Computed values

spinel Rh₂MgO₄
functional: r2SCAN meta-GGA
cell volume per atom: 11 A^3/atom
expt.: volume 11.08 Å³/atom (diffraction)